Simulation summary

La2NiPd [No. 123] by mBEEF => cell volume per atom 23.0 Å3/atom
InNiBi [No. 216] by r2SCAN meta-GGA => cell volume per atom 21.7 Å3/atom
BaRaCaWO6 [No. 216] by r2SCAN+D3(BJ) => cell volume per atom 15.0 Å3/atom
BaPbCl4 [No. 123] by r2SCAN-L => cell volume per atom 30.3 Å3/atom
ordered Si0.125Ge0.875 [No. 115] by HISS => cell volume per atom 22.1 Å3/atom
ferroelectric LiNbO3, pressurized to 3 GPa by HSE06 hybrid DFT => cell volume per atom 10.3 Å3/atom; vs experimental value: LiNbO3 (R3c) at ambient pressure: volume = 10.63 Å³/atom (293 K, diffraction)
GeC2N4 [No. 224] by DFT-LDA => cell volume per atom 22.8 Å3/atom
YB2C2 [No. 127] by DFT (PBEsol) => cell volume per atom 10.0 Å3/atom
CrRh2 [Immm] by MACE-MPA-0 (machine-learned potential) (remark: not the ground state) => cell volume per atom 13.5 Å3/atom
NaMg4SbBi2 [No. 123] by DFT (PBEsol) => cell volume per atom 29.7 Å3/atom
Na2SnTeO6 [No. 146], +1% strain applied along the [0001] axis by MACE-MPA-0 (machine-learned potential) => cell volume per atom 13.7 Å3/atom; vs experimental value: unstrained Na2SnTeO6 (P21/c): volume = 11.35 Å³/atom (diffraction)
TaNb2S2Se4 [P3m1] by rVV10 => cell volume per atom 21.8 Å3/atom
Ga2PN [No. 123] by r2SCAN meta-GGA => cell volume per atom 13.3 Å3/atom
KLiO [No. 64] by r2SCAN+D3(BJ) => cell volume per atom 14.0 Å3/atom
CaMg6Sc [No. 187] by DFT (PBEsol) => cell volume per atom 24.1 Å3/atom
Ti3Ni3InGa2 [No. 38] by HSE06 hybrid DFT => cell volume per atom 14.3 Å3/atom
InMg [No. 123] by AM05 => cell volume per atom 22.7 Å3/atom; vs experimental value: volume = 23.03 Å³/atom (diffraction)
AgCu2AsO4 [No. 31] by MACE-MPA-0 (machine-learned potential) => cell volume per atom 13.2 Å3/atom
Cs2NaInCl4 [No. 10] by DFT (PBEsol) => cell volume per atom 33.3 Å3/atom
ordered Si0.5Ge0.5 [No. 4], -3% strain applied along the [100] axis by GFN1-xTB (tight binding) => cell volume per atom 21.0 Å3/atom
NbPtSi2 [No. 129] by DFT (PBEsol) => cell volume per atom 15.0 Å3/atom
ordered Ga0.5Al0.5BN2 [No. 6], +1.5% biaxial strain parallel to (010) by r2SCAN meta-GGA => cell volume per atom 8.4 Å3/atom
La2Pd2GeAs [No. 187], pressurized to 2 GPa by PET-OMAD-S (machine-learned potential) => cell volume per atom 21.5 Å3/atom
MoSnO4 [No. 198] by r2SCAN+SOC => cell volume per atom 16.4 Å3/atom